DFT results

PET-OMat-S (machine-learned potential) gives ordered MgS0.25Te0.75 (P-4m2) ((001) biaxial strain, ε = +0.75%) (remark: without LO-TO splitting) a highest zone-center phonon frequency of 300 cm-1.

PET-OMat-S (machine-learned potential) predicts that CuNi2Co5 (P3m1) (remark: without LO-TO splitting) has a highest zone-center phonon frequency of 283 cm-1.

SevenNet-0+D3(BJ) (machine-learned potential) gives MoSSe (P-6m2) ((0001) biaxial strain, ε = +0.75%) (remark: without LO-TO splitting) a highest zone-center phonon frequency of 439 cm-1. Measurements on MoSSe (P3m1) find a highest zone-centre phonon of 442 cm⁻¹ (film, 1 layer, 10 K, Raman).

GGA-PBE gives alpha-quartz silica (at a pressure of 5 GPa) (remark: without LO-TO splitting) a highest zone-center phonon frequency of 1119 cm-1. When SiO2 (P3221) at ambient pressure is measured, the highest zone-centre phonon is 1157 cm⁻¹ (1.5 K, infrared reflectivity fit).